Q: What does HSE06 give for the (001) face of perovskite BiRhO3 (5.3 Å film)?
A: The calculated minimum direct band gap is 1.776 eV.

Q: What does r2SCAN give for the (010) face of CdZnS2 (Pmc21) (20.6 Å film)?
A: The calculated minimum direct band gap is 2.110 eV.

Task: estimate the LAK result for matlockite-type YOCl.
Answer: calculated minimum direct band gap 5.777 eV

Q: What does HSE06 give for the (11-20) surface of Y3ScC2Se2 (P3m1) (7.3 Å film)?
A: The calculated minimum direct band gap is 1.896 eV.

Q: What does rev-vdW-DF2 give for an isolated sheet of NbTeI3 (P2/c) (2 layers)?
A: The calculated minimum direct band gap is 0.530 eV.

Q: What does HSE06 give for KClF6 (R-3)?
A: The calculated minimum direct band gap is 4.655 eV.

Task: estimate the HISS+SOC result for the (10-10) face of KRhSe2 (P-3m1) (6.6 Å film).
Answer: calculated minimum direct band gap 1.555 eV

Q: What does HSE06 give for the (11-20) face of MgCd2Hg2Te5 (R3m) (6.9 Å film)?
A: The calculated minimum direct band gap is 1.951 eV.

Task: estimate the HISS result for Cs2GeCl5Br (I4mm).
Answer: calculated minimum direct band gap 3.775 eV and direction-averaged hole mass m_h (harmonic mean) 1.719 m₀

Task: estimate the HSEsol result for BaV2O6 (P21/c).
Answer: calculated minimum direct band gap 3.571 eV

Task: estimate the HSEsol result for the (001) surface of AgNO3 (P21212) (20.4 Å film).
Answer: calculated minimum direct band gap 3.906 eV

Task: estimate the HSE06 result for the (100) face of MgLa2SiO6 (I4/m) (8.0 Å film).
Answer: calculated minimum direct band gap 5.464 eV

Q: What does HISS+SOC give for the (11-20) face of BaTiF6 (R-3m) (14.8 Å film)?
A: The calculated minimum direct band gap is 7.835 eV.

Q: What does HSE06 give for the (110) face of Pb2SSe (I41/amd) (8.5 Å film)?
A: The calculated minimum direct band gap is 1.913 eV.
Experimentally, bulk PbS0.5Se0.5 (alloy, Fm-3m) has a band gap of 0.33 eV (300 K).

Task: estimate the HISS+SOC result for the (11-20) face of CdGaSbSe (R3m) (19.4 Å film).
Answer: calculated minimum direct band gap 1.473 eV

Task: estimate the HSE06 result for the (001) face of BaH4O2Br2 (C2/c) (3.8 Å film).
Answer: calculated minimum direct band gap 5.394 eV

Q: What does r2SCAN+rVV10 give for HfSn2PtSe8 (Cm)?
A: The calculated minimum direct band gap is 1.156 eV.

Q: What does HSE06+D3(BJ) give for an isolated sheet of SnPt3S4Se4 (Cm) (1 layer)?
A: The calculated minimum direct band gap is 1.880 eV.

Task: estimate the AM05 result for the (11-20) face of CaAuP (P63/mmc) (4.2 Å film).
Answer: calculated minimum direct band gap 1.184 eV

Task: estimate the LDA result for a sheet of Sb2S3 (P21/c) (1 layer).
Answer: calculated minimum direct band gap 2.084 eV
Experiment gives bulk Sb2S3 (Pnma) a smallest direct gap of 1.72 eV (single crystal, direct, optical absorption).

Q: What does HSE06@PBE give for Sn2PtS6 (C2/m)?
A: The calculated minimum direct band gap is 2.292 eV.

Q: What does PBEsol give for the (11-20) face of CsCaInBr6 (P312) (10.8 Å film)?
A: The calculated minimum direct band gap is 2.416 eV.

Task: estimate the PBEsol result for the (110) face of Ca2ZnO3 (Cmc21) (11.2 Å film) (remark: doubtful: the cells may differ in a second way, such as a distortion that only some of them made, so their differences needn't come from the stated change).
Answer: calculated minimum direct band gap 2.014 eV

Task: estimate the PBEsol result for the (11-20) face of GaAlPAs (P3m1) (3.9 Å film).
Answer: calculated minimum direct band gap 1.994 eV